Simulation summary

According to r2SCAN+U+rVV10, CuReO4 in Cmcm has a bulk modulus K of 40 GPa. Experimentally, CuReO4 (I41cd) has a bulk modulus of 26 GPa (295 K, synchrotron X-ray diffraction in a diamond anvil cell with helium). At the r2SCAN level, CsLiCa2Tc2O10 in P4/nmm, No. 129 shows a bulk modulus K of 39 GPa. At the r2SCAN+rVV10 level, Sr7Ge2Te3 in C2/m shows a bulk modulus K of 31 GPa. At the r2SCAN+rVV10 level, AgIn3As2Se2 in P-4m2 shows a bulk modulus K of 56 GPa. At the r2SCAN level, SrZn2Ga2N4 in P4/m, No. 83 shows a bulk modulus K of 141 GPa. According to r2SCAN, CaPdPb2 in Cmcm has a bulk modulus K of 58 GPa. According to r2SCAN, KZr3P2S2 in R-3m, No. 166 has a bulk modulus K of 86 GPa. According to r2SCAN, HfTaC2 in I41/amd has a bulk modulus K of 294 GPa. At the r2SCAN level, Ti4Fe7Si in P-3m1, No. 164 shows a bulk modulus K of 141 GPa. According to r2SCAN, CaLu2Hf3N6 in C2/m has a bulk modulus K of 218 GPa. According to r2SCAN+rVV10, AuGaF8 in P-1 has a bulk modulus K of 26 GPa. At the r2SCAN level, Ni5Zn2SiB2 in P4/mbm, No. 127 shows a bulk modulus K of 207 GPa. According to r2SCAN, TiTa3Hg in P4/nmm has a bulk modulus K of 142 GPa. At the r2SCAN level, Fe4Ge2B in I4/mcm shows a bulk modulus K of 111 GPa. At the r2SCAN level, Pd2B in Pnnm shows a bulk modulus K of 186 GPa. At the r2SCAN level, Pa3SbN4 in P4/mmm shows a bulk modulus K of 141 GPa. At the r2SCAN+U level, MnMoO4 in C2/m, No. 12 shows a bulk modulus K of 114 GPa. At the r2SCAN level, hexagonal La2O3 in P-3m1, No. 164 shows a bulk modulus K of 122 GPa. When it is measured, the bulk modulus is 113 GPa (powder, high-pressure equation of state). At the r2SCAN level, KSn2Ge3 in C2/m shows a bulk modulus K of 41 GPa. According to r2SCAN+rVV10, PdAuAl in P-62m has a bulk modulus K of 162 GPa. According to r2SCAN, Mo4PdAu3C2 in P-3m1, No. 164 has a bulk modulus K of 199 GPa. At the r2SCAN+rVV10 level, Li2TlZn4GaS8 in P-42m, No. 111 shows a bulk modulus K of 61 GPa. According to r2SCAN+rVV10, HgSbTeF7 in P-1, No. 2 has a bulk modulus K of 16 GPa. According to r2SCAN, Pt2Au3 in R-3m, No. 166 has a bulk modulus K of 193 GPa.